At the LAK level, GeHfO8Si2 (#1) (remark: doubtful: it includes the strain energy of another functional's geometry) shows a ΔE vs. C222 order of -123.1 meV/atom.
At the GGA-PBE level, TiTaNbC3 (titanium tantalum niobium carbide) (#164) (P-3m1 order with 0% unlike pairs) shows a formation energy per atom of -0.74 eV per atom.
At the DFT-LDA level, FeSe (iron selenide) (#129) (on the lattice of FeTe) shows an electronic density of states near the Fermi level (within about 0.2 eV) of 0.683 states/eV per atom and a mean Fermi velocity ⟨vF⟩ of 2.672 10⁵ m/s.
At the DFT-LDA level, La2ZnTiO6 (R-3) (-1% biaxial strain in the (0001) plane) (remark: doubtful) shows an effective mass of electrons of 3.32 m₀.
According to SevenNet-0 (machine-learned potential), intermetallic PdNi7 (#47) has a mean atomic volume of 11.4 A^3/atom.
According to GGA-PBEsol, AlBN2 (#156) (-4.5% biaxial strain in the (0001) plane) has a static relative permittivity of 9.2.
At the revTPSS level, ZrBeSi (P63/mmc) (+0.75% biaxial strain in the (10-10) plane) shows a mean atomic volume of 14.5 A^3/atom.
According to PW91, TiW (Pm-3m) (+0.5% biaxial strain in the (001) plane) has a computed bandgap of 0.00 eV.
At the PET-OMAD-S (machine-learned potential) level, MgCdZn8Se10 (P3m1) (-1.5% biaxial strain in the (10-10) plane) shows a mean atomic volume of 22.9 A^3/atom.
At the DFT-LDA level, CeCu2Ge2 (cerium copper germanide) (#139) shows a magnetization M of 0.12 μB/atom.
At the GGA-PBEsol level, intermetallic NiMn (#38) shows a magnetization M of 0.00 μB/atom.
According to PET-OMat-S (machine-learned potential), intermetallic Ni2MnGa (#225) (+1% biaxial strain in the (001) plane) has an E_strain of -0.294 meV/atom and an average of the two in-plane principal stresses (tension taken as positive) of -0.323 GPa.
At the rev-vdW-DF2 level, Br3ClNa4 (#221) shows an effective mass of electrons of 0.33 m₀.
According to vdW-DF-C09, intermetallic PdNiIn2Sn4 (#164) has a mean atomic volume of 23.1 A^3/atom.
At the PET-OMAD-S (machine-learned potential) level, Cd2SSe (#160) shows a bulk modulus B0 of 55 GPa.
At the PBE+D3(BJ) level, InGaS2 (indium gallium sulfide) (#164) (remark: without LO-TO splitting) shows a top zone-centre optical mode of 323 1/cm.
According to GGA-PBE, ClNi2P (#115) (+1.6% biaxial strain in the (110) plane) has a lattice strain perpendicular to the (110) planes of -2.753 %.
At the r²SCAN level, AuAlS2 (P-3m1) shows a formation energy per atom of -0.49 eV per atom.
At the HSE level, Mg2Pd3O8 (magnesium palladium oxide) (#186) (on the lattice of Mg2Ni3O8) shows a computed bandgap of 2.68 eV.
At the DFT-LDA level, ZrS2 (P-3m1) shows a formation energy per atom of -1.77 eV per atom. Experimentally, ZrS2 (P-3m1) has a formation enthalpy of -577.4 kJ/mol (hexagonal, 298 K).
According to r²SCAN, corundum V2O3 (R-3c) (-3% biaxial strain in the (10-10) plane, other dimensions held) has a computed bandgap of 0.00 eV. Measurements on unstrained V2O3 (monoclinic, antiferromagnetic insulator, C2/c) find a band gap of 0.75 eV (single crystal, optical conductivity).
According to PET-OMAD-S (machine-learned potential), Ge3Se4Sn (#12) has a wavenumber of the lowest-lying optical phonon at the Brillouin zone centre (negative if imaginary) of -66.33 1/cm.
According to GFN1-xTB (tight binding), C6GeSi5 (#156) (on the lattice of PbSi5C6) has a harmonic average of the effective mass of holes over crystal directions of 0.871 m₀.
According to MACE-MPA-0 (machine-learned potential), BaSrTi2O6 (barium strontium titanium oxide) (#225) (at 7.5 GPa) has a mean atomic volume of 12.2 A^3/atom.
According to DFT-LDA, WSb2 (Pnnm) has an electronic density of states near the Fermi level (within about 0.2 eV) of 0.811 states/eV per atom.
At the GGA-PBEsol level, Al4As5Ga4P3 (#6) (+0.8% uniaxial strain along [010]) shows a largest P–ligand distance in the first coordination shell of 2.396 angstrom and an average Poisson strain of -0.189 %.
At the GGA-PBE level, ilmenite MgO3Ti (remark: doubtful) shows a harmonic average of the effective mass of holes over crystal directions of 2.499 m₀.
At the GGA-PBE level, ZrTiO4 (zirconium titanium oxide) (#119) (+4.5% biaxial strain in the (001) plane) shows a mean atomic volume of 13.6 A^3/atom.
According to GGA-PBE, HfZrNbN3 (hafnium zirconium niobium nitride) (#107) (+0.8% biaxial strain in the (001) plane) has a mean atomic volume of 11.7 A^3/atom.
According to GGA-PBEsol, intermetallic ThGa (#166) (remark: doubtful) has a lattice parameter a of 3.767 angstrom and a c lattice constant of 12.93 angstrom.
At the GGA-PBEsol level, intermetallic Ru2PtCuAl (#107) shows a lattice parameter a of 2.928 angstrom, a c lattice constant of 15.43 angstrom, a density of 12.25 g/cc and an average nearest-neighbor distance of 2.544 angstrom.
At the MACE-MPA-0 (machine-learned potential) level, Sc3FeC4 (scandium iron carbide) (#71) shows a mean atomic volume of 11.1 A^3/atom. Experimentally, Sc3FeC4 (Immm) has a volume of 11.16 Å³/atom (293 K, diffraction).